[hybrid DFT (HSE06)] Pb5Mg2S5Se2 (space group R3m): calculated band-gap energy = 0.76 eV
[hybrid DFT (HSE06)] hexagonal intermetallic TaNi₅ (space group P-62m), in the unit cell of VNi₅: calculated band-gap energy = 0.00 eV
[DFT-PBEsol] CsRbSbF5 (space group Amm2): calculated band-gap energy = 4.70 eV
[DFT (r2SCAN)] MgZn2O3 (space group P3m1), +2% biaxial strain in the (0001) plane: calculated band-gap energy = 1.72 eV; vs measured: MgZn2O3 (alloy, P63mc): band gap = 3.99 eV (film, optical transmission)